Calculated properties

CuIrZr4 (#65) by rMS-RPBEl -> theoretical bandgap 0.0 eV
K3P (#194) by DFT-LDA -> theoretical bandgap 0.1 eV
C4Ti3Zr (#47) by HSEsol -> theoretical bandgap 0.0 eV
CdPd2Pt (#65) by HSE06 hybrid DFT -> theoretical bandgap 0.0 eV
rutile GeO2 (P42/mnm) by PBE0 -> theoretical bandgap 4.4 eV [experiment: band gap = 4.68 eV (rutile, 10 K, optical absorption)]
Br2I4InNaSr2 (#1) by HISS -> theoretical bandgap 4.2 eV
Al2BIn2Sb5 (#44) by r²SCAN+SOC (remark: doubtful: the gap is so narrow that the bands may be crossed or inverted) -> theoretical bandgap 0.1 eV
Ag2In4Y (#123), with the lattice vectors of ScAg2In4 by HISS -> theoretical bandgap 0.0 eV
In2Rh2Sn (#164), (0001) plane strained biaxially by +3% by HSE06 hybrid DFT -> theoretical bandgap 0.0 eV
Br3ClN4Th4 (#107) by LAK -> theoretical bandgap 3.2 eV
AgLi2NaS4Sr2 (#8) by WC -> theoretical bandgap 2.1 eV
Al3VZr2 (#166), under uniaxial strain of +2.4% in the [0001] direction by HSE12s -> theoretical bandgap 0.0 eV
AlCu3O6Sc2 (#12) by HSE06 hybrid DFT -> theoretical bandgap 3.6 eV
Al3BInP5 (#160), with the lattice vectors of InAl3BAs5 by HSE06 hybrid DFT -> theoretical bandgap 0.9 eV
Ba3O9Sn2Zr (#164) by r2SCAN meta-GGA -> theoretical bandgap 3.5 eV
CN3NbZr3 (#38) by DFT (PBEsol) -> theoretical bandgap 0.0 eV
B2Nb4PSn (#187) by HISS -> theoretical bandgap 0.0 eV
RuTa3 (#71) by vdW-DF-cx -> theoretical bandgap 0.0 eV
LiF3 (R-3m) by DD-r²SCANH -> theoretical bandgap 7.2 eV
C6CaMgN6O6Sr (#146) by r²SCAN+D3(BJ)-ATM -> theoretical bandgap 4.8 eV
Cs2CdSeS (Ima2) by LC-ωPBE+SOC -> theoretical bandgap 7.8 eV
AlInN4Sc2 (#10), ε = +3.6% along [100], all other strain components zero by GW (G0W0 from r²SCAN) -> theoretical bandgap 2.5 eV
RbSrMgIn (F-43m), on the lattice of BaSrMgIn by HSE06 hybrid DFT -> theoretical bandgap 0.0 eV
C5Si4Ti (#82) by PBEsol+DMFT -> theoretical bandgap 1.8 eV